{"compound": "3C-SiC", "space_group": "F-43m", "method": "PBE", "computed lowest direct bandgap [eV]": 4.546, "lab value": "smallest direct gap 6.0 eV (3C, 298 K)"}
{"compound": "ordered In0.5Ga0.25Al0.25N", "space_group": "Pc", "system": "+1.6% biaxial strain parallel to (001), zero out-of-plane strain", "method": "PBEsol", "computed lowest direct bandgap [eV]": 0.694}
{"compound": "ordered Mg0.5Zn0.5O", "space_group": "P3m1", "method": "HSE06@PBE", "computed lowest direct bandgap [eV]": 3.297, "lab value": "Mg0.5Zn0.5O (alloy, P63mc): band gap 4.5 eV (film)"}
{"compound": "ordered CdS0.5Se0.25Te0.25", "space_group": "Cm", "system": "(001) biaxial strain, ε = -2%", "method": "HSE06@PBE", "computed lowest direct bandgap [eV]": 1.103}
{"compound": "ordered Sn0.75Si0.25", "space_group": "P3m1", "system": "(0001) biaxial strain, ε = -1%", "method": "HSE03", "remark": "doubtful: the step to a band edge, which was taken from another method's bands, may not hold here", "computed lowest direct bandgap [eV]": 0.297}
{"compound": "CuAu-ordered Ga0.5Al0.5As", "system": "-1.5% biaxial strain parallel to (001), zero out-of-plane strain", "method": "PBE", "computed lowest direct bandgap [eV]": 1.027}
{"compound": "ZrSSe", "system": "sheet", "method": "HSEsol", "computed lowest direct bandgap [eV]": 1.989}
{"compound": "BAl3As4", "space_group": "Amm2", "method": "LDA", "computed lowest direct bandgap [eV]": 0.397}